{"formula": "orthorhombic manganese chromate", "sg": "Pca2_1", "xc": "r2SCAN+U", "maximum magnetic moment on an individual atom [μB]": 2.68, "magnetisation μ_0M [T]": 0.99, "energy change from FM to the most stable non-FM ordering [meV per magnetic atom]": 15.7, "experiment": "Mn0.5Cr0.5O2 (alloy, orthorhombically distorted rutile, CaCl2 type, Pnnm): saturation moment per atom 0.107 μB"}
{"formula": "double perovskite cesium sodium indium chloride", "xc": "HSE06 hybrid DFT", "computed bandgap energy [eV]": 4.51, "experiment": "optical gap 4.9 eV (powder, UV-vis absorption)"}
{"formula": "triclinic LiMo2O4", "sg": "P-1", "xc": "r2SCAN+U", "volume [Å³/atom]": 10.7}
{"formula": "Ti2SCl2", "sg": "P-3m1", "case": "no spin", "xc": "rev-vdW-DF2", "volume [Å³/atom]": 18.6}
{"formula": "tetragonal Na2Hg(OH)2", "sg": "I4/mmm", "xc": "r2SCAN+rVV10", "volume [Å³/atom]": 14.8}
{"formula": "triclinic InHf2NbO8", "sg": "P1", "case": "compare: mixture", "xc": "RPBE against the same mixture", "ΔE_RPBE vs. competing-phase mixture [meV/atom]": 24}
{"formula": "AgBiOS", "sg": "P4/nmm", "xc": "DD-r2SCANH with spin-orbit coupling", "computed bandgap energy [eV]": 1.23, "experiment": "band gap 1.5 eV (tetragonal ZrSiCuAs type, powder, diffuse reflectance UV-Vis)"}
{"formula": "monoclinic Sb2C6AsF9", "sg": "Pm", "xc": "r2SCAN+rVV10", "formation energy per atom [eV per atom]": -1.59}
{"formula": "quadruple perovskite DyCu3Fe4O12", "xc": "r2SCAN linear response, mean field", "T_N^MFA (linear response) [K]": 841}
{"formula": "monoclinic Na2Ni3O6", "sg": "C2/m", "xc": "r2SCAN meta-GGA", "volume [Å³/atom]": 10.4}
{"formula": "monoclinic Sr2GaSbO6", "sg": "P2_1/c", "xc": "GGA-PBE", "total magnetic moment per atom [μB per atom]": 0.00}
{"formula": "LaAuGe", "sg": "P213", "xc": "r2SCAN meta-GGA", "total magnetic moment per atom [μB per atom]": 0.00}